In3PSb2 (P3m1, no. 156)
functional: GGA-PBE
volume: 33.3 Å³/atom

ZrReS2Te2 (P-6m2, no. 187), 2 GPa
functional: rev-vdW-DF2
volume: 21.7 Å³/atom

CuTiO2 (R3m, no. 160)
functional: r²SCAN
volume: 10.1 Å³/atom

RbIn3Se2 (P6/mmm, no. 191)
functional: GGA-PBEsol
calculated VBM–CBM gap: 0.00 eV

GaInNSb (R3m, no. 160)
functional: LDA
N(E) within ~0.2 eV of EF: 0.245 states/eV per atom

Na2HgO2 (I4/mmm, no. 139), applied [100]–[001] shear of +1.2%
functional: GW (G₀W₀@PBEsol)
calculated VBM–CBM gap: 3.46 eV

SnPb3Se2Te2 (C2/m, no. 12)
functional: MACE-MPA-0 (machine-learned potential)
lowest optical phonon frequency at Γ (imaginary shown as negative): -27.84 cm^-1

Hf3ZrO8 (Pmm2)
functional: r²SCAN+rVV10
calculated direct band gap: 5.090 eV

B1 zinc oxide
functional: GGA-PBEsol
longitudinal wave speed cL in a polycrystal: 6.353 km s⁻¹
transverse elastic wave velocity in the polycrystal: 3.163 km s⁻¹
Debye temperature (elastic): 494.5 K
expt.: ZnO (P63mc): Debye temperature 440 K (calorimetric, adiabatic calorimetry below 20 K); ZnO (hexagonal, point group 6mm, P63mc): longitudinal speed of sound 6400 m/s (single crystal, extensional mode); ZnO (zincite, P63mc): transverse speed of sound 2.95 km/s

Mg3ZnO4 (P4/mmm), -2.4% uniaxial strain along [001]
functional: GGA-PBE
static εr: 13.9

Na13LiMn2O9 (P3, no. 143)
functional: PBE+U
a-axis lattice constant: 6.695 Å
lattice parameter c: 9.340 Å

ordered In0.5Al0.5 (Pm-3m, no. 221)
functional: MACE-MPA-0 (machine-learned potential)
remark: without LO-TO splitting
top zone-centre optical mode: 148 cm^-1

AgRu (P-6m2, no. 187)
functional: MACE-MPA-0 (machine-learned potential)
volume: 15.7 Å³/atom

lithium indium oxide (LiInO2) (P-6m2, no. 187)
functional: GGA-PBEsol
volume: 12.2 Å³/atom

ordered Ca0.5Sr0.5SnO3 (Amm2, no. 38)
functional: MACE-MPA-0+D3(BJ) (machine-learned potential)
remark: without LO-TO splitting
top zone-centre optical mode: 764 cm^-1

rocksalt strontium sulfide, 1.5 GPa
functional: GW (G₀W₀@PBE)
calculated direct band gap: 4.534 eV
expt.: SrS (NaCl type, Fm-3m) at ambient pressure: smallest direct gap 4.83 eV (single crystal, 2 K, direct gap at X point)

Ta2Mo2GeSi7 (P4mm)
functional: r²SCAN
calculated density: 8.055 g/cm3
mean nearest-neighbour (NN) spacing: 2.624 Å
a-axis lattice constant: 3.247 Å
lattice parameter c: 16.09 Å
average of the 10 shortest interatomic distances from the Ta site: 2.690 Å

InTe (R3m)
functional: r²SCAN+D3(BJ)
lowest optical phonon frequency at Γ (imaginary shown as negative): 34.53 cm^-1

PdAu4Cu3Sn4 (C2/m)
functional: RPBE
remark: doubtful: it includes the strain energy of another functional's geometry
formation energy per atom: -0.13 eV/atom

CrBO3 (R-3c)
functional: GGA-PBEsol
lowest optical phonon frequency at Γ (imaginary shown as negative): 264.5 cm^-1

CrPd3 (R-3m, no. 166), keeping the CrNi3 lattice
functional: r²SCAN
N(E) within ~0.2 eV of EF: 0.813 states/eV per atom
average Fermi velocity: 4.729 10⁵ m/s

Sn2GeSi (P-4m2)
functional: GGA-PBEsol
lowest optical phonon frequency at Γ (imaginary shown as negative): 58.93 cm^-1

ordered Ta0.75Nb0.25NO (Cm, no. 8), (001) biaxial strain, ε = +3%
functional: r²SCAN
volume: 14.1 Å³/atom

Si3C (P-4m2, no. 115)
functional: GGA-PBE
c33: 237.2 GPa
c44: 112.6 GPa
Voigt-Reuss-Hill Poisson ratio ν_VRH: 0.233
Vickers hardness (empirical model): 12.04 GPa
longitudinal wave speed cL in a polycrystal: 9.228 km s⁻¹
transverse elastic wave velocity in the polycrystal: 5.448 km s⁻¹